| Crystal | Symmetry | Case | measured | Theory | Remark | Result |
|---|---|---|---|---|---|---|
| D019 SnTi3 | - | (10-11) facet, 10.3 Å thick | - | r2SCAN | - | density of states within about 0.2 eV of the Fermi level 1.188 states/eV per atom |
| tetragonal Al4Ni2PtRu | No. 99 | (110) facet, 8.5 Å thick | - | PBEsol | - | density of states within about 0.2 eV of the Fermi level 0.434 states/eV per atom |
| hexagonal Ga3PtNb2 | No. 194 | (10-10) facet, 13.4 Å thick | - | HSE06 | - | density of states within about 0.2 eV of the Fermi level 0.371 states/eV per atom |
| cubic MoW2Nb | No. 225 | (110) facet, 11.2 Å thick | - | HSE06 | - | density of states within about 0.2 eV of the Fermi level 0.533 states/eV per atom |
| trigonal Sc4C2F3 | No. 164 | 2D slab, 1-layer-thick film | - | r2SCAN+D3(BJ) | - | density of states within about 0.2 eV of the Fermi level 0.300 states/eV per atom |
| HfNb4N5 | I4/m | (100) surface, 7.0 Å film | - | r2SCAN+SOC | - | density of states within about 0.2 eV of the Fermi level 0.399 states/eV per atom |
| tetragonal SnAu3Pd4 | No. 139 | - | - | rev-vdW-DF2 | - | density of states within about 0.2 eV of the Fermi level 0.384 states/eV per atom |
| BaAuGa2 | - | (11-20) film, about 9 Å thick (on the ordered crystal's own axes), with Al for the outermost Ga | - | r2SCAN | - | density of states within about 0.2 eV of the Fermi level 0.523 states/eV per atom |
| orthorhombic PdSr2Ba | No. 63 | (001) facet, 10.4 Å thick | - | r2SCAN+SOC | - | density of states within about 0.2 eV of the Fermi level 0.851 states/eV per atom |
| WMoSiGe3 | Cm | (010) surface, 9.8 Å film | - | WC | - | density of states within about 0.2 eV of the Fermi level 0.560 states/eV per atom |
| Ti2MoAl | P4/mmm | (110) surface, 13.7 Å film | - | HSE06 | - | density of states within about 0.2 eV of the Fermi level 0.651 states/eV per atom |
| Pt8Ni | I4/mmm | (100) surface, 16.5 Å film | - | GAM | - | density of states within about 0.2 eV of the Fermi level 1.584 states/eV per atom; spin polarisation near the Fermi level -36.95 %; largest spin moment on one atom 0.944 μB |
| rhombohedral Al4CoRh2Ir | No. 166 | (11-20) facet, 8.3 Å thick | - | r2SCAN+rVV10 | - | density of states within about 0.2 eV of the Fermi level 0.523 states/eV per atom |
| orthorhombic AgPtLa2Mg4 | No. 38 | (110) facet, 9.7 Å thick | - | vdW-DF2 | - | density of states within about 0.2 eV of the Fermi level 0.794 states/eV per atom |
| tetragonal Zn2Pt3V | No. 123 | (110) facet, 7.8 Å thick | - | PBEsol | - | density of states within about 0.2 eV of the Fermi level 0.770 states/eV per atom |
| cubic CoMn2V | No. 225 | (110) facet, 6.0 Å thick | - | LDA | doubtful | density of states within about 0.2 eV of the Fermi level 1.192 states/eV per atom; spin polarisation near the Fermi level -30.58 %; largest spin moment on one atom 2.752 μB |
| LaIr2B2C | I4/mmm | (100) surface, 9.6 Å film | - | vdW-DF-cx | - | density of states within about 0.2 eV of the Fermi level 0.409 states/eV per atom |
| Al4CuRu | - | film with its surfaces parallel to the (100) planes, thickness ~12 Å, Ga replacing the outermost Al atoms | - | r2SCAN | - | density of states within about 0.2 eV of the Fermi level 0.388 states/eV per atom |
| ScHfAu4 | C2/m | - | - | optB88-vdW | - | density of states within about 0.2 eV of the Fermi level 0.204 states/eV per atom |
| Ti4AlSb | - | (110) film, about 10 Å thick (on the ordered crystal's own axes), with Ta for the outermost Ti | - | HSE06 | - | density of states within about 0.2 eV of the Fermi level 0.757 states/eV per atom |
| tetragonal Ta4ZrC5 | No. 139 | - | Ta0.8Zr0.2C (alloy, Fm-3m): Young's modulus = 520 GPa (nanoindentation); Ta4ZrC5 (Fm-3m): shear modulus = 178 GPa (298 K, about 91% dense) | PBEsol | - | density of states within about 0.2 eV of the Fermi level 0.302 states/eV per atom; shear modulus (Hill average) 223.1 GPa; Young's modulus (Hill average) 543.3 GPa; elastic constant C11 600.0 GPa; elastic constant C12 234.3 GPa; elastic constant C13 123.4 GPa |
| TaSiP | - | film with its surfaces parallel to the (100) planes, ≈8-Å-thick layer, indices in the ordered crystal's lattice basis | - | r2SCAN | - | density of states within about 0.2 eV of the Fermi level 0.394 states/eV per atom |
| AlRh2Nb | - | film with its surfaces parallel to the (110) planes, thickness ~8 Å, Cd replacing the outermost Al atoms | - | HISS | doubtful | density of states within about 0.2 eV of the Fermi level 0.486 states/eV per atom |
| monoclinic AlGa3Ca2 | No. 8 | (010) facet, 6.7 Å thick | - | PBEsol | doubtful | density of states within about 0.2 eV of the Fermi level 0.581 states/eV per atom |
| tetragonal Cu4MgCa2 | No. 140 | (101) facet, 15.0 Å thick | - | HSE06 | - | density of states within about 0.2 eV of the Fermi level 0.388 states/eV per atom |
| tetragonal InBa4O | No. 88 | (001) facet, 18.0 Å thick | - | r2SCAN | - | density of states within about 0.2 eV of the Fermi level 1.009 states/eV per atom |
| rhombohedral TlAgO2 | No. 166 | (11-20) facet, 12.0 Å thick | - | LDA | - | density of states within about 0.2 eV of the Fermi level 0.211 states/eV per atom |
| MgBa | - | film with its surfaces parallel to the (101) planes, thickness ~12 Å, Ca replacing the outermost Ba atoms | - | HSE06 | - | density of states within about 0.2 eV of the Fermi level 0.777 states/eV per atom |
| monoclinic Zr2Y2N3 | No. 12 | (001) facet, 5.5 Å thick | - | GAM | - | density of states within about 0.2 eV of the Fermi level 0.966 states/eV per atom |
| tetragonal Zn4Rh5Si | No. 123 | - | - | r2SCAN+SOC | - | density of states within about 0.2 eV of the Fermi level 0.365 states/eV per atom |
| hexagonal In2Pt4YCa | No. 187 | (11-20) facet, 6.8 Å thick | - | r2SCAN | doubtful | density of states within about 0.2 eV of the Fermi level 0.376 states/eV per atom |
| tetragonal Zn2Au3Ti | No. 123 | (110) facet, 10.8 Å thick | - | r2SCAN | - | density of states within about 0.2 eV of the Fermi level 0.465 states/eV per atom; largest spin moment on one atom 1.244 μB |